Simulation summary

When Fe15O16 (P1) is calculated with r2SCAN+U, the B0 is 152 GPa.
When BaTbSb (I4/mmm) is calculated with DFT-r2SCAN, the B0 is 37 GPa.
We ran r2SCAN+U on Mg3MnO4 (R-3m) and found that its B0 is 164 GPa.
When Al6TaTi (P4/mmm) is calculated with DFT-r2SCAN, the B0 is 129 GPa.
When Co3In2S2 (R-3m) is calculated with DFT-r2SCAN, the B0 is 89 GPa.
We ran r2SCAN+rVV10 on K4GeSe4 (P-43n) and found that its B0 is 22 GPa.
We ran r2SCAN+rVV10 on Ge4TeSe3 (R3m) and found that its B0 is 37 GPa. Measurements on Ge4TeSe3 (alloy, P63mc) find a bulk modulus of 20 GPa (synchrotron powder XRD in a diamond anvil cell).
We ran DFT-r2SCAN on HfTaN (P4/nmm) and found that its B0 is 236 GPa.
When AgCs2TaTe4 (Fddd) is calculated with r2SCAN+rVV10, the B0 is 16 GPa.
We ran DFT-r2SCAN on AlO6TeY (P-31c) and found that its B0 is 166 GPa.
When B2Ni5Y (Immm) is calculated with DFT-r2SCAN, the B0 is 196 GPa.
We ran DFT-r2SCAN on Nb5PbSe8 (C2/m) and found that its B0 is 73 GPa.
We ran DFT-r2SCAN on cadmium metastannate (Pnma) and found that its B0 is 186 GPa. Experimentally, CdSnO3 (phase not stated) has a bulk modulus of 185 GPa.
When CaHf2P3 (P-3m1) is calculated with DFT-r2SCAN, the B0 is 106 GPa.
We ran r2SCAN+rVV10 on Cu2O7Sr4 (Cmmm) and found that its B0 is 60 GPa.
When Be4SSe3 (P-4m2) is calculated with r2SCAN+rVV10, the B0 is 85 GPa.